Simulation summary

| formula | symmetry | system | method | remark | highest-frequency Γ mode without LO–TO splitting [cm⁻¹] | measured |
|---|---|---|---|---|---|---|
| CdO | F-43m | - | PBEsol | without LO-TO splitting | 334 | CdO (rocksalt, Fm-3m): highest zone-centre phonon = 262 cm⁻¹ (infrared measurements) |
| GaLi4Br5 | I4/m | - | PET-OMat-S (machine-learned potential) | without LO-TO splitting | 272 | - |
| Bi4Rh4Se3S | R3 | - | PBEsol | without LO-TO splitting | 287 | - |
| Al3CuWNb | R3m | - | PBEsol | without LO-TO splitting | 566 | - |
| Zn4HgSSe4 | I-4m2 | - | PBEsol | without LO-TO splitting | 290 | - |
| Zn3MgS4 | C2/m | on the lattice of MgCd3S4 | HSE06 | without LO-TO splitting | 290 | - |
| Pb3HgS2Se2 | Pmm2 | - | r2SCAN | without LO-TO splitting | 196 | - |
| Si7C | Amm2 | +2.25% shear strain between [100] and [001] | HSE06 | without LO-TO splitting | 651 | - |
| Cu4RhCa | F-43m | - | PBEsol | without LO-TO splitting | 314 | - |
| Sr2CuCoSi2 | P-4m2 | - | PBEsol | without LO-TO splitting | 360 | - |
| RuV3N | Pm-3m | - | r2SCAN | without LO-TO splitting | 723 | - |
| IrPd | P-6m2 | - | r2SCAN | without LO-TO splitting | 206 | - |